{"compound": "LiZnPO4", "space_group": "I-4", "system": "+2% uniaxial strain along [001], other dimensions held", "method": "DFT (PBEsol)", "hole effective mass (harmonic mean over directions) [mₑ]": 2.797, "strain energy [meV atom⁻¹]": 1.061, "uniaxial tensile stress (negative in compression) [GPa]": 1.870}
{"compound": "hexagonal cadmium sulfide", "method": "r2SCAN meta-GGA", "hole effective mass (harmonic mean over directions) [mₑ]": 0.423, "lab value": "hole mass = 0.8 m_e (density-of-states)"}
{"compound": "ScNbO4 (scandium niobate)", "space_group": "No. 65", "system": "biaxial ε∥ = -1.2%, (010) plane", "method": "DFT (PBEsol)", "hole effective mass (harmonic mean over directions) [mₑ]": 2.232}
{"compound": "Pt1 S4 Zr1", "space_group": "No. 12", "system": "[001] axis strained uniaxially by -0.8%", "method": "rVV10", "hole effective mass (harmonic mean over directions) [mₑ]": 0.899, "strain energy [meV atom⁻¹]": 0.390, "uniaxial tensile stress (negative in compression) [GPa]": -0.685}
{"compound": "TiSiO4 (titanium orthosilicate)", "space_group": "No. 109", "method": "DFT (PBE)", "hole effective mass (harmonic mean over directions) [mₑ]": 1.636}
{"compound": "Li2 O6 Te1 Zr1", "space_group": "No. 146", "method": "PBE+rVV10L", "remark": "doubtful", "hole effective mass (harmonic mean over directions) [mₑ]": 2.507}
{"compound": "Cs1 Lu1 O6 Ti2", "space_group": "No. 38", "system": "P = 6 GPa", "method": "r2SCAN meta-GGA", "hole effective mass (harmonic mean over directions) [mₑ]": 1.377}
{"compound": "Ga4TeSe3", "space_group": "P3m1", "system": "-2.4% uniaxial strain along [11-20]", "method": "PBE+D3(BJ)", "hole effective mass (harmonic mean over directions) [mₑ]": 0.254, "strain energy [meV atom⁻¹]": 4.064, "uniaxial tensile stress (negative in compression) [GPa]": -2.061}
{"compound": "CaCl2-type CaBr2", "space_group": "Pnnm", "method": "DFT-LDA", "hole effective mass (harmonic mean over directions) [mₑ]": 0.803}
{"compound": "CdCl2-type nickel chloride", "system": "biaxial ε∥ = -3%, (0001) plane", "method": "LDA (VWN)+U", "hole effective mass (harmonic mean over directions) [mₑ]": 1.079, "highest spin moment of any atom [μB]": 1.666, "lab value": "unstrained NiCl2 (R-3m): ordered moment = 2.11 μB (for Ni)"}
{"compound": "Ba1 Cr1 Nb1 O6 Pb1", "space_group": "No. 216", "method": "r2SCAN meta-GGA", "remark": "doubtful", "hole effective mass (harmonic mean over directions) [mₑ]": 2.640}
{"compound": "Al1 Ga2 O6 Sc1", "space_group": "No. 146", "system": "biaxial ε∥ = -0.75%, (0001) plane", "method": "DFT-LDA", "hole effective mass (harmonic mean over directions) [mₑ]": 2.054, "strain energy [meV atom⁻¹]": 1.638, "average in-plane normal stress (+ tensile, − compressive) [GPa]": -3.673}